Computed values

* As4Se4Br3Cl (Cm, no. 8): r2SCAN+rVV10 calculated smallest direct gap 1.349 eV
* Sn2TaNbO7 (Cm), +2% uniaxial strain along [001]: DD-RSH-CAM calculated smallest direct gap 3.318 eV
* PdCdF6 (R-3, no. 148): DFT-HSE06 calculated smallest direct gap 3.920 eV
* Heusler TiFe2Sn: DFT-r2SCAN (remark: doubtful: the run may have ended in a false, metastable or unconverged electronic or spin state) calculated smallest direct gap 0.418 eV
* RhAlBr6 (C2, no. 5): DD-RSH-CAM calculated smallest direct gap 4.317 eV
* Sr2SnO2SeS (Cm, no. 8), +1% biaxial strain in (100), no Poisson relaxation: DFT-HSE06 calculated smallest direct gap 3.001 eV
* Sr2Bi2O7 (Imma, no. 74), under biaxial strain of -0.5% in the (010) plane: DFT-PBEsol calculated smallest direct gap 0.626 eV
* YInSe3 (P2_1/m, no. 11): DFT-HSE06 calculated smallest direct gap 2.222 eV, hole mass (harmonic mean over directions) 0.444 m_e
* YGa4N5 (I4/m, no. 87): DFT-r2SCAN calculated smallest direct gap 2.037 eV
* BaSiP2O8 (C2/m, no. 12), at 6 GPa: evGW@r2SCAN calculated smallest direct gap 9.171 eV
* Cs2K2Mg4SbP3 (I4mm, no. 107): DFT-HSE06 calculated smallest direct gap 1.917 eV
* boron nitride (Fmm2, no. 42), [001], [100] shear strain component = +6.75%: DFT (LDA) calculated smallest direct gap 4.423 eV; vs measured: BN (hexagonal (h-BN), P63/mmc): smallest direct gap 6.45 eV (film, doped, 300 K, photocurrent excitation spectroscopy)
* Cs2K2Cd2Te3Se (C2, no. 5): DFT-HSE06 calculated smallest direct gap 1.496 eV
* LiNbO3-type ZnSnO3 (R3c): PBEsol+U calculated smallest direct gap 1.462 eV; vs measured: band gap 3.4 eV
* TiAuAl (F-43m, no. 216), in the HfAuAl lattice: PBEsol+SOC calculated smallest direct gap 0.426 eV
* SnSbO2I (I4mm, no. 107): DFT-HSE06 calculated smallest direct gap 2.476 eV
* ZrFeRhGa (F-43m, no. 216): MS-B86bl calculated smallest direct gap 0.194 eV
* CsRbSeF6 (P3m1, no. 156): DD-RSH-CAM calculated smallest direct gap 8.699 eV
* γ-tellurium(IV) oxide, -3.6% strain applied along the [100] axis: r2SCAN+rVV10 calculated smallest direct gap 3.598 eV; vs measured: unstrained TeO2 (alpha-TeO2 (paratellurite), P41212): smallest direct gap 3.79 eV (powder, diffuse reflectance spectroscopy)
* K3MoO3F3 (R3, no. 146): PBE0-1/3 calculated smallest direct gap 7.155 eV
* Cu2ZnSnSe4 (I-42m), -2.4% uniaxial strain along [110]: HISS calculated smallest direct gap 1.185 eV, energy relative to the unstrained cell 3.810 meV/atom, uniaxial stress, positive in tension -2.160 GPa; vs measured: unstrained Cu2ZnSnSe4 (I-4): band gap 1.0 eV
* Be2Zn2TeSe3 (Pm, no. 6), under biaxial strain of +1% in the (100) plane: DFT-HSE06 calculated smallest direct gap 2.312 eV, energy relative to the unstrained cell 1.790 meV/atom, mean in-plane stress, positive in tension 1.397 GPa
* Ag3CuCl4 (I-42m, no. 121): DD-r2SCANH calculated smallest direct gap 3.123 eV
* Mg4ZnS3Se2 (R3m, no. 160): SCAN0 calculated smallest direct gap 4.274 eV
* alpha-plumbous oxide: DD-PBE0 calculated smallest direct gap 3.293 eV; vs measured: smallest direct gap 2.84 eV (300 K, optical absorption)
* In2Al5Sb4As3 (R3m, no. 160), at 3 GPa: GW (G0W0 from PBEsol) calculated smallest direct gap 1.270 eV
* ordered Hf0.5Zr0.5O2 (I-4m2, no. 119), under biaxial strain of +0.75% in the (001) plane: DD-r2SCANH calculated smallest direct gap 6.857 eV
* Ba2SrSO6 (Fm-3m, no. 225), at 1.5 GPa: sX-LDA calculated smallest direct gap 5.430 eV
* α-stannous sulfide (Pnma, no. 62), under biaxial strain of -1.5% in the (001) plane: GW (G0W0 from r2SCAN) calculated smallest direct gap 1.755 eV; vs measured: unstrained SnS (alpha-SnS, orthorhombic Pnma): smallest direct gap 1.39 eV (single crystal, 27 K, spectroscopic ellipsometry)
* CdHg3O4 (Pm), -2% biaxial strain in the (010) plane: DFT-r2SCAN calculated smallest direct gap 1.423 eV
* Sb4SSe3Te2 (R3m, no. 160): EV93 calculated smallest direct gap 0.479 eV
* ordered Ga0.25Al0.75As (P-43m, no. 215), under biaxial strain of -1.5% in the (001) plane: DFT-PBEsol calculated smallest direct gap 1.213 eV; vs measured: unstrained Ga0.25Al0.75As (alloy, F-43m): smallest direct gap 2.42 eV (300 K, Schottky barrier photoresponse)